Calculations on Al4NiCu3 [R3, #146] with PET-OMat-S (machine-learned potential) yield a lowest zone-center optical phonon frequency (negative if imaginary) of 99.74 cm^-1.

Calculations on Hg7Se2Te5 [R3m, #160] with PBE yield a theoretical bandgap energy of 0.00 eV.

Calculations on MoSeTe [R3m, #160] (+1.2% isotropic strain within the (0001) plane) with PET-OMat-S+D3(BJ) (machine-learned potential) (remark: without LO-TO splitting) yield an ω_max(Γ) of 315 cm^-1.

With PET-MAD-S 1.6 (machine-learned potential), we obtain for Sr [Im-3m] (+1.6% biaxial strain in the (001) plane, other dimensions held) an elastic strain energy of 2.718 meV/atom and an average in-plane normal stress (+ tensile, − compressive) of 0.456 GPa.

With MACE-MPA-0 (machine-learned potential), we obtain for dimolybdenum nitride [R-3m, #166] (under uniaxial strain of +0.75% in the [0001] direction) a volume of 11.9 Å³/atom. In experiments on unstrained Mo2N (I41/amd), the volume is 11.76 Å³/atom (diffraction).

Calculations on SnSrBr4 [P4/nmm, #129] (at a pressure of 2 GPa) with optB88-vdW yield a volume of 28.6 Å³/atom.

Calculations on V2YLaO8 [I-4m2, #119] with PBEsol (remark: doubtful) yield a harmonic average of the effective mass of holes over crystal directions of 1.504 m_0.

Calculations on Ag2KCl3 [Immm, #71] (using the KNa2Cl3 cell parameters) with LDA (remark: without LO-TO splitting) yield an ω_max(Γ) of 244 cm^-1.